With r2SCAN, we obtain for BiRb<sub>2</sub>F<sub>5</sub> (space group Cmcm, #63) a formation enthalpy of -2.8 eV/atom.
Calculations on ThOsSi (space group Pnma) with r2SCAN yield a calculated electronic band gap of 0.0 eV.
With r2SCAN, we obtain for PaLaO<sub>4</sub> (space group I4<sub>1</sub>/amd, #141) a Wulff-shape surface energy Σγ_hkl A<sub>hkl</sub>/ΣA_hkl of 0.75 J/m^2, an equilibrium morphology flatness of 1.02, a particle elongation (Gibbs–Wulff construction) of 1, an ECS sphericity of 0.85 and an energy of formation for a particle 5 nanometres in size of -3.859 eV/atom.
Calculations on Pd<sub>2</sub>LuSi<sub>2</sub> (space group I4/mmm, #139) with r2SCAN yield a total magnetic moment per atom of 0.0 Bohr magnetons per atom.
With HSE06, we obtain for AlOCl (space group Pmmn, #59) a calculated electronic band gap of 7.4 eV.
Calculations on a crystal of GaAs grown at anion share 0.7 and a temperature of 750 °C, with beryllium doping of 10^19.72 per cm³ with our DFT code (r²SCAN) yield a log10 of the free hole concentration p in cm⁻³ of 19.72, a log10 of the compensating charge density in e/cm³ of 14.64 and a dopant supersaturation of -0.382 eV.
With r2SCAN, we obtain for Tl<sub>2</sub>Zr<sub>2</sub>B (space group P-3m1, #164) a total magnetic moment per atom of 0.0 Bohr magnetons per atom.
When MnKO4 (Pnma) is measured, the density is 2.703 g/cm³ (orthorhombic, H0_2). Calculations on MnKO4 (space group Pnma, no. 62) with r²SCAN+U yield a crystal density of 2.80 g/cc and a decomposition energy (negative if stable) of 105 meV per atom.
As measured, BiI3 (R-3) has an ionisation energy of 6 eV (film, ultraviolet photoelectron spectroscopy). With r²SCAN+rVV10, we obtain for a (0001)-oriented BiI<sub>3</sub> surface (space group P-31m, #162) an electron affinity calculated with the slab's functional of 3.93 eV and an ionization potential (same functional as the slab calculation) of 6.38 eV.
With PBEsol, we obtain for Ge(111) terminated with 2/3 ML CH<sub>3</sub> and 1/3 ML OH under −1% strain (remark: counted from the hydrogen-terminated face) a change in surface stress of -0.0443 N/m.
Calculations on Cd<sub>2</sub>AuPd (space group Fm-3m, #225) with PBE yield a formation enthalpy of -0.3 eV/atom.
Calculations on the H interstitial (H<sub>i</sub>) in PtGd<sub>2</sub> (space group Pnma, #62) with r2SCAN yield an E<sub>bind</sub> (single H interstitial) of 0.60 eV, a volume change on inserting one H atom of 2.4 Å³ and a net cell magnetic moment change ΔM for one added H atom of -0.34 μ_B.
With r²SCAN, with faces that a learned potential relaxed and DFT didn't, we obtain for NdCuO2 (space group R-3m) an E<sub>form</sub> of a 5 nm particle from MLFF-relaxed slabs not re-relaxed in DFT of -2.324 eV/atom.
With VASP (PBEsol with hybrid band edges), we obtain for a crystal of SnO grown at anion share 1 and a temperature of 475 °C, with thallium doping of 10^17.65 per cm³ (remark: an upper limit) a log10 of the compensating charge density in e/cm³ of 12.
With VASP (RPBE), we obtain for a stack of Au<sub>3</sub>Pt on rhenium on osmium (0001) at T = 200 °C a d-band centre (ε<sub>d</sub>) of -3.77 eV, a minimum energy change for swapping with a second-layer atom of 1.57 eV, an E<sub>ads</sub>,CO of -1.10 eV, a metal–CO stretching frequency for on-top CO of 450 cm⁻¹ and a θ_CO of 0.052 ML.
With r2SCAN, we obtain for Hf<sub>11</sub>GaN<sub>12</sub> (space group P-62m, #189) a total magnetic moment per atom of 0.0 Bohr magnetons per atom.
Calculations on a (0 1 0)-oriented TlBiO<sub>8</sub>N<sub>2</sub> surface (space group P2/c, #13) with band alignment in G0W0 (on r²SCAN's bands) yield an ionization energy (G0W0) of 9.42 eV and a depth of the G0W0 conduction band minimum below the vacuum level at the most stable surface of 6.23 eV.
As measured, ZrBaO3 (Pm-3m) has a formation enthalpy of -1779.5 kJ/mol (298 K). Calculations on cubic perovskite ZrBaO<sub>3</sub> with r2SCAN yield a formation enthalpy of -3.6 eV/atom.
With B3LYP, we obtain for AlZn<sub>2</sub>CuS<sub>4</sub> (space group Pnma, #62) a V/N of 21 Å³/atom.
Calculations on a (0 0 1)-oriented BeCaGe surface (space group P4/nmm, #129) with r2SCAN yield an electron work function of 2.1 eV.
Experiment gives CdO2H2 (P-3m1) a formation enthalpy of -560.7 kJ/mol (298 K, precipitate). Calculations on CdO<sub>2</sub>H<sub>2</sub> (space group P-3m1, #164) with r²SCAN+rVV10 yield a formation enthalpy of -1.2 eV/atom.
With r2SCAN, we obtain for BiICl<sub>2</sub> (space group C2/m, #12) a m<sub>e</sub>* of 0.73 m₀.
Calculations on PdBa (space group Fm-3m, #225) with r²SCAN+rVV10 yield a total magnetic moment per atom of 0.0 Bohr magnetons per atom.
Calculations on the H interstitial (H<sub>i</sub>) in aragonite-type LaBO<sub>3</sub> with r2SCAN yield an E<sub>bind</sub> (single H interstitial) of -2.65 eV, a volume change on inserting one H atom of 3.4 Å³ and a net cell magnetic moment change ΔM for one added H atom of 1 μ_B.
Calculations on a (10-10)-oriented Pt<sub>2</sub>B surface (space group P6<sub>3</sub>/mmc, #194) with PET-MAD, on a structure that it relaxed and DFT didn't yield a C adsorption energy from a machine-learned potential (structure relaxed with the same potential) of 3.76 eV, an E<sub>ads</sub>(CH<sub>3</sub>) from MLIP relaxation of 0.32 eV and a MLP-predicted E<sub>ad</sub> of C minus that of CH<sub>3</sub> on the MLP-relaxed structure of 3.44 eV.
With r2SCAN, we obtain for cubic TiP<sub>2</sub>O<sub>7</sub> (space group Pa-3, #205) a V/N of 14 Å³/atom.
Calculations on ZnTe, doped with 10^20.3 cm⁻³ P and 10^20.5 cm⁻³ Be, grown at 1000 °C with anion share 0.4 with VASP (PBEsol with hybrid band edges) yield a log10 of the free hole concentration p in cm⁻³ of 20.18, a log10 of the compensating charge density in e/cm³ of 19.6 and a dopant supersaturation of 0.534 eV.
Calculations on SnZnAg<sub>2</sub>S<sub>4</sub> (space group I-4, #82) with r2SCAN yield a V/N of 23 Å³/atom.
Calculations on PbZn26S27 (space group F-43m) with r2SCAN yield a crystal density of 4.25 g/cc, a decomposition energy (negative if stable) of 32 meV per atom and a cohesive energy of 3.18 eV/atom.
Calculations on Cu<sub>4</sub>Rb<sub>3</sub>Se<sub>4</sub> (space group C2/m, #12) with PBE yield a crystal density of 4.74 g/cc, a cohesive energy of 3.07 eV/atom and a density of states at the Fermi level of 0.32 per eV per atom.
With r2SCAN, we obtain for a (1 0 1)-oriented Ni<sub>2</sub>DySb<sub>2</sub> surface (space group P4/nmm, #129) a non-dissociative CH<sub>4</sub> adsorption energy with the r2SCAN functional of -0.30 eV.
Calculations on Rh<sub>2</sub>BaSi<sub>2</sub> (space group I4/mmm, #139) with r2SCAN yield a formation enthalpy of -0.9 eV/atom.